Q: What does r2SCAN50 give for P substituting for N in GaZnNO in #29 (1-in-8 replacement)?
A: The calculated widest gap near the Fermi level is 5.337 eV and the calculated gap between filled and empty levels is 5.337 eV.

Q: What does HSE06 give for Cd3ZnSTe3 in Amm2?
A: The calculated widest gap near the Fermi level is 0.835 eV and the calculated gap between filled and empty levels is 0.835 eV.

Task: estimate the r²SCAN result for CuC2N3 in #63.
Answer: calculated widest gap near the Fermi level 2.705 eV and calculated gap between filled and empty levels 2.705 eV

Task: estimate the LDA+SOC result for ReSSe in #119.
Answer: calculated widest gap near the Fermi level 0.263 eV and calculated gap between filled and empty levels 0.263 eV
In the lab, ReSSe (alloy, P-1) shows an optical gap of 1.39 eV (exciton peak in optical absorption).

Q: What does HSE06 give for Ra substituting for Rb (8-fold site) in Rb2HgGeSe4 in I-4 (1 in 8)?
A: The calculated widest gap near the Fermi level is 1.858 eV and the calculated gap between filled and empty levels is 0.000 eV.

Q: What does HISS give for a neutral Te vacancy in Cd3Se2Te in Fdd2 (24-atom cell)?
A: The calculated widest gap near the Fermi level is 1.869 eV and the calculated gap between filled and empty levels is 1.869 eV.

Task: estimate the HSE06 result for In substituting for Zn in wurtzstannite SnZnCu2S4 (1-in-4 replacement) (remark: doubtful).
Answer: calculated widest gap near the Fermi level 0.815 eV

Task: estimate the HISS result for a neutral Sc vacancy (site 2 of 2) in TaSc2LiO6 in #146 (cell size N_atoms = 70) (remark: doubtful).
Answer: calculated widest gap near the Fermi level 3.121 eV